Simulation summary

Compound	Symmetry	Case	Method	Remark	Computed VBM–CBM gap [eV]	experimental value
PbGaTi6	P-6m2	at 4 GPa	GGA-PBEsol	-	0.00	-
t-HfO2	-	(001) biaxial strain, ε_∥ = -3%, ε_⊥ = 0	rSCAN	-	5.22	unstrained HfO2 (amorphous): band gap 5.7 eV (electron energy loss spectroscopy)
NiAl3	Pm-3m	-	GGA-PBEsol	-	0.00	NiAl3 (Pnma): band gap 0 eV (metallic, no gap)
cubic perovskite SnSrO3	-	uniaxial strain ε = +2% along [111]	GW (G₀W₀@PBE)	-	2.15	unstrained SnSrO3 (Pnma): band gap 4.16 eV
Ag3Cu3Sn2	Pm	-1% uniaxial strain along [001]	GGA-PBEsol	-	0.00	-
WSSe	-	freestanding sheet	PBE+SOC	-	1.48	-
wurtzite AlSb	-	(11-20) biaxial strain, ε_∥ = +2.4%, ε_⊥ = 0	HSE06@PBE	-	1.38	unstrained AlSb (zincblende, F-43m): band gap 1.63 eV
MoWO6	Cmm2	uniaxial strain ε = +1.5% along [010]	HSE06@PBE	-	2.94	-
Ru6YLaSi4	Pmmm	-	GGA-PBEsol	-	0.00	-
Si2GeO6	C2	-	HSE06@PBE	-	6.48	-
InTlS2-III	-	(11-20) biaxial strain, ε_∥ = +2%, ε_⊥ = 0	optB88-vdW	-	0.39	unstrained InTlS2 (monoclinic layered, C2/c): band gap 2.23 eV (300 K, optical measurements)
CO2	P6_422	-	HSE06@PBE	-	8.67	-
body-centered cubic Pd	-	-	r²SCAN	-	0.00	Pd (Fm-3m): band gap 0 eV (a metal, no gap)
Ti2SSe3	P3m1	-	HSE06	-	0.00	-
Ga5P4As	I-4m2	-	rSCAN	-	1.74	GaP0.8As0.2 (alloy, F-43m): band gap 2.06 eV (polycrystal, indirect, photovoltaic and luminescence)
Tl2KAsO4	I-42m	-	HSE06	-	1.36	-
Y2C2N4O	C2/c	-	HSE06@PBE	-	4.82	-
PbSi5N8	Pm	-	HSE06@PBE	-	3.00	-
Sn2SSe	Imma	-	GGA-PBE	-	0.00	-
Sn5STe4	I4/mmm	uniaxial strain ε = +1.5% along [001]	LDA	-	0.00	-
SnZrSe4	-	freestanding sheet, +1.5% equibiaxial in-plane strain	GGA-PBEsol	-	0.00	-
Ge2As2Te5	P-3m1	uniaxially strained by +1.5% along [11-20], zero transverse strain	HSE06@PBE	doubtful: the k-points may have missed a band edge, or a crossing of bands	0.54	-
SnTi2O6	C222	-	GGA-PBEsol	-	3.43	-
TiW2NbSe8	P3m1	-	GGA-PBEsol	-	0.00	-
PbTlI3	Pm-3m	at 6 GPa	HSE06	-	1.03	PbTlI3 (Cmcm) at ambient pressure: band gap 2.3 eV (indirect)
Al3GaB2As6	Cm	(001) biaxial strain, ε_∥ = -1.5%, ε_⊥ = 0	HSEsol	-	1.02	-
NaK3Se2O8	P-3m1	with the lattice vectors of K3NaS2O8	GGA-PBEsol	-	3.97	-
Pb8Se7Te	C2/m	-	HSEsol	-	0.69	-
NbWS3Se	-	freestanding sheet	LDA	-	0.00	-
Zn3S2Se	P3m1	-	rSCAN	-	2.11	-
Hg2CdMgS4	Pmm2	-	HSE06@PBE	-	1.61	-
HfTiSrBaO6	I-4	+2% (110) biaxial strain	GW (G₀W₀@PBEsol)	-	4.20	-